{"formula": "La-Ag-Au compound La2Ag3Au2", "sg": "C2/m", "xc": "DFT-r2SCAN", "volume [Å³/atom]": 23.3}
{"formula": "rubidium neptunium tin selenide (Rb2Np2SnSe6)", "sg": "C2/m", "xc": "r2SCAN+rVV10", "volume [Å³/atom]": 33.6}
{"formula": "C21H17NO", "sg": "Pc", "xc": "r2SCAN+rVV10", "volume [Å³/atom]": 9.3}
{"formula": "Mg-Hf-Rh compound MgHfRh2", "sg": "Fm-3m", "xc": "DFT-r2SCAN", "volume [Å³/atom]": 15.8}
{"formula": "dysprosium nickel boride (DyNiB4)", "sg": "I4/mmm", "xc": "DFT-r2SCAN", "volume [Å³/atom]": 9.9}
{"formula": "calcium cadmium oxide (Ca4CdO5)", "sg": "I4/m", "xc": "DFT-r2SCAN", "volume [Å³/atom]": 13.6}
{"formula": "NbRu", "sg": "Pmma", "measured": "NbRu (P4/mmm): volume 15.88 Å³/atom (diffraction)", "xc": "DFT-r2SCAN", "volume [Å³/atom]": 15.8}
{"formula": "Zr-Co-Ga compound Zr2CoGa3", "sg": "P6_3/mmc", "xc": "DFT-r2SCAN", "volume [Å³/atom]": 16.2}
{"formula": "protactinium tantalum vanadium oxide (PaTaVO6)", "sg": "P-31c", "xc": "r2SCAN+U", "volume [Å³/atom]": 12.8}
{"formula": "C6H8N2", "sg": "P21/c", "measured": "volume 9.55 Å³/atom (294 K, diffraction)", "xc": "r2SCAN+rVV10", "volume [Å³/atom]": 8.4}
{"formula": "Cs2ThBr4Cl2", "sg": "C2/m", "xc": "r2SCAN+rVV10", "volume [Å³/atom]": 36.6}
{"formula": "La(OH)Br2", "sg": "P2_1/m", "xc": "r2SCAN+rVV10", "volume [Å³/atom]": 20.6}
{"formula": "C16H15NO", "sg": "P1", "xc": "r2SCAN+rVV10", "volume [Å³/atom]": 8.9}
{"formula": "magnesium cadmium bromide (MgCd2Br6)", "sg": "C2/m", "xc": "r2SCAN+rVV10", "volume [Å³/atom]": 28.1}
{"formula": "vanadium platinum silicide (V12Pt3Si)", "sg": "Pmmm", "xc": "DFT-r2SCAN", "volume [Å³/atom]": 13.5}
{"formula": "potassium calcium neptunium fluoride (K2CaNpF8)", "sg": "I-4m2", "xc": "DFT-r2SCAN", "volume [Å³/atom]": 15.6}
{"formula": "(H3O)TcO4", "sg": "P1", "xc": "r2SCAN+rVV10", "volume [Å³/atom]": 11.0}
{"formula": "strontium calcium palladium silicide (SrCaPdSi3)", "sg": "Fmmm", "xc": "DFT-r2SCAN", "volume [Å³/atom]": 22.1}
{"formula": "HfTa(AsO4)3", "sg": "R3c", "xc": "DFT-r2SCAN", "volume [Å³/atom]": 16.5}
{"formula": "CsTl2IrBr8", "sg": "P2/m", "xc": "r2SCAN+rVV10", "volume [Å³/atom]": 31.2}
{"formula": "Tl2Sn2Se3", "sg": "C2/m", "xc": "r2SCAN+rVV10", "volume [Å³/atom]": 29.0}
{"formula": "Y-Pt-Ga compound Y3Pt7Ga4", "sg": "C2/m", "xc": "DFT-r2SCAN", "volume [Å³/atom]": 17.7}
{"formula": "Ti2Pd9Te", "sg": "P4/mmm", "xc": "DFT-r2SCAN", "volume [Å³/atom]": 15.5}
{"formula": "Sr2P7Cl", "sg": "C2/c", "xc": "r2SCAN+rVV10", "volume [Å³/atom]": 24.2}